* Li2BaAg2 (P4/nmm): r²SCAN+rVV10 theoretical bandgap energy 0.00 eV
* V4PdS8 (I-4m2, no. 119): r2SCAN D_calc 4.10 g/cm³, cohesive energy 4.55 eV per atom, DOS at the Fermi level 0.287 per eV per atom
* NiScC2 (P4/nmm, no. 129): r2SCAN compression modulus 197 GPa
* ZnMnLiSb2 (I2_12_12_1, no. 24): r2SCAN net spin moment 0.80 Bohr magnetons per atom
* Hg3Tl2Te2Se2 (C2/c, no. 15): a Pourbaix diagram (r²SCAN, with tabulated energies of ions and oxides) maximum percentage of non-O, non-H atoms lost to dissolution or gas evolution at pH 7 from −0.7 to 0.7 V 67 %, volume ratio of oxygen-containing solid products to the parent phase at its least stable potential between −0.7 and 0.7 V at pH 7 0.0, highest energy above the Pourbaix hull at pH 7 for potentials from −0.7 to 0.7 V 0.41 eV per atom
* Ir4CoGd (P6_3/mmc, no. 194): r2SCAN site magnetic moment (max.) 7.03 μ_B, saturation magnetization 0.00 T, magnitude of the spin polarisation of the Fermi-level density of states 0.0 %, min(E_non-FM) − EFM -68 meV per magnetic atom
* SnGaLi (P6_3mc, no. 186): r2SCAN D_calc 5.18 g/cm³, cohesive energy 2.84 eV per atom, DOS at the Fermi level 0.093 per eV per atom
* CoYB4 (Cmmm, no. 65): r2SCAN D_calc 5.58 g/cm³, energy above the lowest-energy combination of other phases -9 meV atom⁻¹
* ZnMgSrN2 (P3m1, no. 156): r2SCAN formation enthalpy -0.68 eV per atom
* ZrLuNS2 (P4/nmm, no. 129): HSE06 formation enthalpy -1.85 eV per atom
* Ca2GeSiN4 (I-4): r2SCAN formation enthalpy -1.11 eV per atom
* MoPO4 (Cmcm, no. 63): r2SCAN formation enthalpy -2.14 eV per atom
* YInF6 (R-3): r2SCAN cell volume per atom 18.2 A^3/atom
* FeO (P-1, no. 2): r²SCAN+U net spin moment 0.05 Bohr magnetons per atom
* elpasolite ScKRb2F6 (Fm-3m, no. 225): HSE06 theoretical direct band gap 8.67 eV
* TiInO3 (R-3, no. 148), NM calculation: r²SCAN+U D_calc 3.75 g/cm³
* HfMnO3 (R3c, no. 161): r2SCAN cell volume per atom 12.0 A^3/atom
* KLi2AcBi2 (P-3m1): r2SCAN formation enthalpy -0.86 eV per atom
* NpCuSrN3 (Cmcm, no. 63): r2SCAN D_calc 8.21 g/cm³, cohesive energy 5.03 eV per atom
* RbIn3S4 (I422): r²SCAN+rVV10 D_calc 4.50 g/cm³, energy above the lowest-energy combination of other phases 90 meV atom⁻¹, cohesive energy 3.49 eV per atom
* MnF2 (Pa-3, no. 205): r²SCAN+U maximum altermagnetic spin splitting 0.06 eV, mean altermagnetic band splitting 0.011 eV, E(lowest non-altermagnetic order) − E(lowest altermagnetic order) 0.1 meV per magnetic atom
* Zr3Hf3N (R3, no. 146): PBEsol cell volume per atom 19.4 A^3/atom
* GeI3 (R-3, no. 148): HSE06 theoretical direct band gap 2.57 eV
* Cs2SnI2Br4 (Imm2): HSE06 theoretical direct band gap 1.37 eV; vs measured: Cs2SnI2Br4 (alloy, Fm-3m): optical gap 1.63 eV (film, UV-vis-NIR absorption edge)
* TcOCl2·2H2O (C2/m, no. 12): r²SCAN+rVV10 cell volume per atom 12.2 A^3/atom
* RhReTi2 (Pm-3m, no. 221): r2SCAN net spin moment 0.00 Bohr magnetons per atom
* antifluorite K2Se: r²SCAN+rVV10 cell volume per atom 37.0 A^3/atom; vs measured: volume 37.69 Å³/atom (diffraction)
* half-Heusler VRuSb (F-43m): PBE cell volume per atom 18.4 A^3/atom
* ScAgP2Se6 (P-31c, no. 163): HSE06 theoretical bandgap energy 2.43 eV
* double perovskite WFeCa2O6 (P2_1/c, no. 14): r²SCAN+U cell volume per atom 11.8 A^3/atom
* Rh2NaH6 (I4/mmm, no. 139): the learned potential PET-MAD, at its own relaxed structure and not DFT's volume after relaxation with a machine-learning potential only 7.52 A^3/atom, formation energy after relaxation with a machine-learned potential only -0.100 eV per atom, energy above hull (E_hull) from relaxation with only a machine learning interatomic potential 76 meV atom⁻¹
* GdLiO2 (P2_1/c, no. 14): r2SCAN cell volume per atom 13.6 A^3/atom